DFT results

The neutral mercury vacancy (site 1 of 3) in Hg₃Cd₃S₂Se₄ (No. 156) (36 atoms per supercell) was studied in r²SCAN, where its mean outward NN displacement Δr around the defect equals -0.055 Å and its maximum atomic displacement in the host lattice equals 0.239 Å.

BeLiAs (100) (No. 129) (thickness t = 9.4 Å) was studied in HSE06@PBE, where its ionisation energy equals 4.5 eV.

Within r²SCAN+rVV10, ordered Ta₀.₆Nb₀.₄ (001) (No. 12) (thickness t = 10.3 Å) (remark: doubtful: it includes the strain energy of another functional's geometry) is found to have an E_surf of 2.7 J m-2.

Within LDA, the (010) surface of MgSn2O3 (P21/m) (6.0 Å film) (remark: doubtful: it includes the strain energy of another functional's geometry) is found to have an E_surf of 0.7 J m-2.

A (010)-oriented film of AlIn₂ScN₄ (film thickness ~8 Å, plane indexed on the ordered lattice, P replacing the outermost N atoms) was studied in GGA-PBE, where its E_vac − E_CBM equals 4.4 eV.

Within HSE06@PBE, chalcopyrite silver gallium selenide (110) (thickness t = 8.4 Å) is found to have a calculated minimum vertical band gap of 2.404 eV. Measurements on bulk AgGaSe2 (I-42d) find a band gap of 1.83 eV (polycrystal, 10 K, photoluminescence).

Zn3CdSe2STe (Pmm2) was studied in GGA-PBE, where its atomic volume equals 26 Å³ per atom.

Within GGA-PBE, an isolated sheet of Nb₂ScYSe₁₂ is found to have a calculated band-gap energy of 0.0 eV.

A neutral I vacancy (2-fold site) in LiAuI4 (P21/c) (24-atom cell) was studied in HSE06@PBE, where its calculated largest spacing between adjacent energy levels near the Fermi level equals 2.073 eV, its calculated electronic gap between occupied and empty levels equals 0.543 eV, its total spin magnetic moment of the cell equals 1 μ_B and its maximum spin magnetic moment on a single atom equals 0.185 μ_B.

Within GGA-PBE, the (11-20) surface of GeSi2 (P3m1) (5.8 Å film, hydrogen-capped) (remark: doubtful: it includes the strain energy of another functional's geometry) is found to have a surface energy γ relative to the bulk crystal and gas-phase H₂ of 0.178 J m-2.

Within GGA-PBEsol, ZnPdSc (100) (No. 63) (thickness t = 6.4 Å) is found to have an average nearest-neighbor distance of 2.635 Å, a separation of the film's two opposite outermost atomic planes of 4.133 Å and a min. internuclear distance of 2.598 Å.

MoW₂Si₆ (001) (No. 21) (thickness t = 6.6 Å) was studied in GGA-PBEsol, where its average nearest-neighbor distance equals 2.522 Å, its separation of the film's two opposite outermost atomic planes equals 4.517 Å and its min. internuclear distance equals 2.440 Å.

The (001) surface of reidite (ZrSiO4) (I41/a) (7.8 Å film) was studied in MACE-MPA-0+D3(BJ) (machine-learned potential), where its E_surf equals 1.2 J m-2.

An isolated sheet of Ti₂N₂ClBr (No. 25) (3-layer stack) was studied in HSE06, where its calculated band-gap energy equals 0.8 eV.

A neutral Cd-on-Zn antisite in MgCd2ZnTe4 (P1) (32-atom cell, from the pure elements) was studied in GGA-PBE, where its defect formation enthalpy ΔHf equals -0.1 eV.

The neutral iron vacancy in spinel iron chromium sulfide (28 atoms per supercell) was studied in GGA-PBEsol, where its D(E) averaged from about 0.4 eV below to about 0.4 eV above EF equals 0.488 states/eV per atom, its DOS spin polarization near EF equals 77.99 %, its total spin magnetic moment of the cell equals 10.21 μ_B and its maximum spin magnetic moment on a single atom equals 2.833 μ_B.

Within GGA-PBEsol, AlGa₄N₃P₂ (112̄0) (No. 160) (thickness t = 5.1 Å) is found to have an average nearest-neighbor distance of 2.009 Å, a separation of the film's two opposite outermost atomic planes of 4.458 Å and a min. internuclear distance of 1.816 Å.

Within r²SCAN, HfTi₂CN₂ (110) (No. 139) (thickness t = 4.4 Å) is found to have an electron work function of 2.6 eV.

Within GGA-PBE, a (110)-oriented film of lithium chloride (LiCl) (~7 Å thick) is found to have an E_vac − E_CBM of 1.7 eV.

Within r²SCAN, germanium replacing silicon (site 2 of 2) in alpha-silicon nitride (on 1 of 12 sublattice sites) is found to have a calculated largest spacing between adjacent energy levels near the Fermi level of 4.833 eV and a calculated electronic gap between occupied and empty levels of 4.833 eV. In the lab, undoped Si3N4 (P31c) shows an optical gap of 5.6 eV (powder, diffuse reflectance edge).

A (110) slab of thallium lead iodide (TlPbI₃) (No. 63) (thickness t = 4.4 Å) was studied in GGA-PBEsol, where its E_surf equals 0.2 J m-2.

Within GGA-PBE, V₂ZrCN₂ (No. 156) (remark: doubtful: it includes the strain energy of another functional's geometry) is found to have a formation energy from the elements of -0.9 eV atom⁻¹.

Within PET-OMat-S (machine-learned potential), Al₂Ru₆Nb₃Ti (No. 164) (remark: without LO-TO splitting) is found to have a highest optical phonon frequency at Γ of 299 cm^-1.

Within LDA, chlorine replacing oxygen (site 2 of 4) in Ru₂SrBaO₆ (No. 38) (on 1 of 18 sublattice sites) is found to have a D(E) averaged from about 0.4 eV below to about 0.4 eV above EF of 0.653 states/eV per atom and a maximum spin magnetic moment on a single atom of 0.001 μ_B.